Crystal	Space group	Case	Theory	Mean atomic volume [Å3/atom]	expt.
cesium aluminate	Fd-3m, cubic	-	PBEsol	17	volume 16.60 Å³/atom (diffraction)
Co-Cu compound Co$_2$Cu	P-3m1, trigonal	(0001)-plane biaxial strain: -1.5%	MEAM (force field)	11	-
Au-Pd-Cu-Sn compound Au$_3$PdCu$_4$Sn$_4$	Amm2, orthorhombic	-	SevenNet-l3i5 (machine-learned potential)	18	-
ScGaO$_3$ (scandium gallium oxide)	R32, rhombohedral	(0001)-plane biaxial strain: +1%	CHGNet 0.3.0 (machine-learned potential)	11	-
PbZrTe$_3$ (lead zirconium telluride)	R3m, rhombohedral	-	rev-vdW-DF2	32	-
K$_2$PdBr$_3$Cl	Amm2, orthorhombic	-	optB88-vdW	32	-
AgTlI2	P4/mmm	-	PBE	33	AgTlI2 (I4/mcm): volume 33.30 Å³/atom (diffraction)
Pd-Au-Ag-Sn compound Pd$_4$AuAgSn$_4$	Pm, monoclinic	-	LDA	19	-
Ru5Cu2Al7	P4/mmm	+0.8% biaxial strain in the (001) plane	r2SCAN	13	-
PbGeO$_2$	Cmc2$_1$, orthorhombic	-	MACE-MPA-0 (machine-learned potential)	18	-
Li2O	Fm-3m	+1.2% biaxial strain in the (001) plane	PBEsol	8	unstrained Li2O (Fm-3m): volume 8.22 Å³/atom (diffraction)
ordered Si$_{0.75}$Ge$_{0.25}$O$_2$	C2, monoclinic	-	optB88-vdW	13	-
ScLuO$_3$ (scandium lutetium oxide)	R-3c, rhombohedral	-	MACE-MPA-0 (machine-learned potential)	14	-
GaN	R-3m	-	PBE	13	GaN (P63mc): volume 11.52 Å³/atom (diffraction)
high quartz (silica)	-	(11-20)-plane biaxial strain: -0.8%	PBE	14	unstrained SiO2 (P6222): volume 13.23 Å³/atom (diffraction)
TlCu$_2$TaS$_4$ (thallium copper tantalum sulfide)	Ama2, orthorhombic	(001)-plane biaxial strain: +1.2%	PBEsol	23	unstrained TlCu2TaS4 (Ama2): volume 23.07 Å³/atom (diffraction)
YF3	Pm-3m	-	LDA	20	YF3 (Pnma): volume 11.96 Å³/atom (diffraction)
ordered Cd$_{0.8}$Hg$_{0.2}$Se$_{0.4}$Te$_{0.6}$	Imm2, orthorhombic	-	PBE	34	-
hexagonal Li3Sb	P63/mmc	-	PBEsol	19	volume 19.88 Å³/atom (diffraction)
half-Heusler MgNiBi	-	-	LDA	19	-
PbSiCSn	R3m, rhombohedral	-	LDA	20	-
WBiBr	P-6m2	-	rev-vdW-DF2	23	-
HfZrMo4N6	R3	-0.8% biaxial strain in the (0001) plane	PET-OMat-S (machine-learned potential)	11	-
lead telluride	P6$_3$/mmc, hexagonal	-	PBEsol	41	PbTe (Fm-3m): volume 33.73 Å³/atom (diffraction)